DFT results

formula, symmetry, theory, remark, V/N [A^3/atom], expt.
ordered ZnS0.8Se0.2, I-4, r2SCAN, -, 20.1, -
Ag2Au7Cd, C2/m, PBEsol, -, 17.1, -
ordered Ga0.5Al0.25In0.25P0.75As0.25, Cm, HSEsol, -, 21.7, -
Al2In2NP3, Amm2, r2SCAN, -, 20.0, -
AsP5Te6, Cm, rVV10, -, 26.1, -
ordered Mg0.25Hg0.25Zn0.5Se, I-42m, r2SCAN, -, 25.2, -
Ba4BiOSb, I4mm, PBEsol, -, 35.8, -
Ag3Al2Cu3Ni2, Pm, WC, -, 13.7, -
NaCrF6, Fm-3m, r2SCAN, -, 16.4, -
ordered Ga0.5Al0.5P, P2/m, r2SCAN, -, 20.8, -
NaPSe3, P-1, PBEsol, -, 25.2, -
ordered Zr0.8Ti0.2C, I4/mmm, PBEsol, -, 12.2, -
zirconium tungstate, P-3m1, r2SCAN+D3(BJ), doubtful: it relaxed to a cell whose proportions differ from the given one's by over 8%, 15.9, ZrW2O8 (P213): volume = 17.44 Å³/atom (diffraction)
ErGe2Ni2, I4/mmm, PBEsol, -, 15.6, -
Mg6In2Ga, P-62m, PBEsol, -, 21.5, -
GeNiPd3Si3, Pm, r2SCAN, -, 14.4, -